Computed values

Within PBE, TiNbCN [R3m] is found to have a density of states within about 0.4 eV of the Fermi level of 0.351 states/eV per atom.
Within r²SCAN, a Cr atom occupying a Mn lattice site in MgMnO2 [C2/m] (1 in 8) is found to have a largest spin moment on one atom of 4.475 μB.
Within r²SCAN, ordered Hf0.5Zr0.5TaNbVC4 [R3m] (remark: doubtful: it includes the strain energy of another functional's geometry) is found to have an energy of formation of -0.72 eV per atom.
Within PBEsol, Ga2Al2SbAs3 [R3m] is found to have a calculated band gap of 0.30 eV.
Within PET-OMat-S (machine-learned potential), V substituting for Ti in HfTiH4 [R-3m] (1 in 4) is found to have a substitution energy of 1.05 eV.
A Zn atom occupying a Mg lattice site (site 2 of 2) in ordered Mg2Ge0.5Sn0.5O4 [P3m1] (1 in 8) was studied in MACE-MPA-0+D3(BJ) (machine-learned potential), where its substitution energy equals 3.10 eV.
Within PBEsol, In substituting for Sn in a sheet of SnTiSe4 (16.7% In) is found to have a height between the outermost atoms of 3.396 Å, a mean distance from the doped site to its 6 nearest neighbours of 2.735 Å and a change in area per atom of -0.375 %.
Within r²SCAN, In3Ga2AlN6 [Cm] is found to have a lattice constant a of 12.30 Å, a lattice constant b of 3.335 Å and a lattice constant c of 7.996 Å.
Within HSE06@PBE, a (11-20) slab of Cs2PdC2 [P-3m1] (8.6 Å film) is found to have a calculated band gap of 1.87 eV.
ordered Al1.5Ga0.5O3 [R3] was studied in PBE (remark: doubtful: it includes the strain energy of another functional's geometry), where its energy of formation equals -2.65 eV per atom.
A sheet of MnPS3 was studied in BLYP (remark: not the ground state), where its work function equals 4.82 eV.
Within PET-MAD-S 1.6+D3(BJ) (machine-learned potential), 2H-PbI2 [P-3m1] is found to have a volume of 42.7 Å³ per atom. As measured, it has a volume of 41.79 Å³/atom (diffraction).
Neutral C in an interstitial position in TaGe2 [P3212] (27-atom cell) was studied in r²SCAN, where its density of states within about 0.4 eV of the Fermi level equals 0.292 states/eV per atom.
Within rSCAN, neutral C in an interstitial position in ZrN [P63/mmc] (36-atom cell) is found to have a density of states within about 0.4 eV of the Fermi level of 0.262 states/eV per atom.
A neutral C vacancy in ordered Cd0.5Zn0.5C2N2S2 [I-4] (28-atom cell, from the pure elements) was studied in PBEsol, where its defect formation energy equals 1.86 eV.
Within PBE, a (11-20) slab of ordered Ga0.5Al0.5N [P3m1] (6.3 Å film) is found to have an ionization potential of 5.83 eV.
Within SevenNet-0 (machine-learned potential), YSc4In2N7 [Cm] is found to have a volume of 12.4 Å³ per atom.
Within HSEsol, a (11-20) slab of pilsenite (Bi4Te3) [R-3m] (11.1 Å film) is found to have a work function of 4.44 eV.
The (110) surface of AlSb [F-43m] (11.0 Å film) was studied in HSE06@PBE, where its calculated band gap equals 1.14 eV. Experiment gives bulk AlSb (F-43m) a band gap of 1.6 eV (300 K).
Within PBE, a (001) slab of Mg4Zn3O7 [C2/m] (13.4 Å film) is found to have a surface energy of 1.15 J/m².
An As atom occupying a Ge lattice site (next to 1 Co, 6 Ge and 3 Ru) in RuCoNiGe6 [P3m1] (1 in 24) was studied in optB88-vdW (remark: doubtful: it includes the strain energy of another functional's geometry), where its substitution energy equals -0.01 eV.
A (11-20) slab of CuPt-ordered Ga0.5Al0.5As (6.0 Å film) was studied in PBEsol, where its ionization potential equals 5.20 eV.
Within LDA, a neutral Se vacancy (site 3 of 3) in ordered In0.75Ga0.25Te0.25Se0.75 [P3m1] (32-atom cell, from the pure elements) (remark: doubtful: it includes the strain energy of another functional's geometry) is found to have a defect formation energy of 2.61 eV.
A two-dimensional crystal of ordered W0.5Mo0.5Se1.5S0.5 was studied in PBE (remark: doubtful), where its ionization potential equals 5.16 eV.